Calculated properties

According to PET-MAD-S 1.6 (machine-learned potential), tetragonal BiGaHf2Pt2 [No. 122] has an elastic stiffness constant C44 of 55.97 GPa, a Poisson's ratio (Voigt–Reuss–Hill average) of 0.327, a polycrystalline P-wave velocity of 3.857 km/s, a shear sound speed (polycrystalline) of 1.957 km/s and an elastic-constant Debye temperature TD of 236.8 K.
According to vdW-DF2, hexagonal Al2CaPt3 [No. 191] has an elastic stiffness constant C44 of 48.05 GPa, a Poisson's ratio (Voigt–Reuss–Hill average) of 0.296, a polycrystalline P-wave velocity of 4.283 km/s, a shear sound speed (polycrystalline) of 2.306 km/s and an elastic-constant Debye temperature TD of 285.7 K.
At the MACE-MPA-0+D3(BJ) (machine-learned potential) level, tetragonal BaO2Sr [No. 123] shows an elastic stiffness constant C44 of 41.19 GPa, a Poisson's ratio (Voigt–Reuss–Hill average) of 0.257, a polycrystalline P-wave velocity of 5.024 km/s, a shear sound speed (polycrystalline) of 2.872 km/s and an elastic-constant Debye temperature TD of 353.9 K.
At the EAM (force field) level, tetragonal Ag7Cu [No. 123] shows an elastic stiffness constant C44 of 49.31 GPa, a Poisson's ratio (Voigt–Reuss–Hill average) of 0.365, a polycrystalline P-wave velocity of 3.863 km/s, a shear sound speed (polycrystalline) of 1.779 km/s and an elastic-constant Debye temperature TD of 234.7 K.
As measured, IrSbZr (F-43m) has a longitudinal speed of sound of 4.479 km/s (polycrystal, 97% dense, 295 K, ultrasonic measurement), a transverse speed of sound of 2.486 km/s (polycrystal, 97% dense, 295 K, ultrasonic measurement) and a Debye temperature of 297 K (polycrystal, 97% dense, from elastic constants, from ultrasonic sound speeds). According to PET-OMat-S (machine-learned potential), tetragonal IrSbZr [No. 111] has an elastic stiffness constant C44 of 60.41 GPa, a Γ-point frequency of the computational cell's topmost phonon branch of 253.4 cm⁻¹, a Poisson's ratio (Voigt–Reuss–Hill average) of 0.307, a polycrystalline P-wave velocity of 4.628 km/s, a shear sound speed (polycrystalline) of 2.443 km/s and an elastic-constant Debye temperature TD of 290.4 K.
At the PET-OMAD-S (machine-learned potential) level, rhombohedral BiKSeTe [No. 160] shows an elastic stiffness constant C44 of 19.97 GPa, a Poisson's ratio (Voigt–Reuss–Hill average) of 0.258, a polycrystalline P-wave velocity of 3.029 km/s, a shear sound speed (polycrystalline) of 1.731 km/s and an elastic-constant Debye temperature TD of 178.7 K.
According to r2SCAN meta-GGA, trigonal AlCoIr2 [No. 156] (remark: doubtful) has an elastic stiffness constant C44 of 104.2 GPa, a Poisson's ratio (Voigt–Reuss–Hill average) of 0.262, a polycrystalline P-wave velocity of 5.450 km/s, a shear sound speed (polycrystalline) of 3.094 km/s and an elastic-constant Debye temperature TD of 430.4 K.
According to HSE06 hybrid DFT, rhombohedral Ag3As2CsRb2 [No. 166] has an elastic stiffness constant C44 of 11.69 GPa, a formation energy referenced to the R-3m phases of Cs3Ag3As2 and Rb3Ag3As2 of -12.49 meV atom⁻¹, a Poisson's ratio (Voigt–Reuss–Hill average) of 0.304, a polycrystalline P-wave velocity of 2.582 km/s, a shear sound speed (polycrystalline) of 1.370 km/s and an elastic-constant Debye temperature TD of 143.8 K.